DFT results

LuSbO4 [P2/c] | DFT (r2SCAN) | computed energy band gap 3.20 eV
Na2FeO3 [C2] | hybrid DFT (HSE06) | computed energy band gap 2.01 eV
Li3Cr5Te8 [R-3m] | DFT-PBE | computed energy band gap 0.00 eV
Sn(SCN)2 [P-1] | r2SCAN+rVV10 | computed energy band gap 2.61 eV [observed: optical gap = 3.37 eV (powder, diffuse reflectance)]
zinc-blende CdTe [F-43m] | hybrid DFT (HSE06) | computed energy band gap 1.55 eV [observed: band gap = 1.5 eV (zinc blende)]
Tm3GeO [Pm-3m] | DFT-PBE (remark: 4f levels left out) | computed energy band gap 0.00 eV
rock-salt CsF [Fm-3m] | DD-r2SCANH with spin-orbit coupling | computed energy band gap 10.13 eV [observed: band gap = 9.9 eV (rocksalt)]
Na2ZnTiO4 [P1] | DFT (r2SCAN) | computed energy band gap 4.02 eV
NiPO4 [Cmcm] | r2SCAN+rVV10 | computed energy band gap 0.00 eV
Cs3NbF8 [I-42m] | hybrid DFT (HSE06) | computed energy band gap 6.12 eV
ZrTiTe4 [C2/m] | r2SCAN+rVV10 | computed energy band gap 0.00 eV
Rb2HgZnF6 [Fm-3m] | PBE0 | computed energy band gap 4.51 eV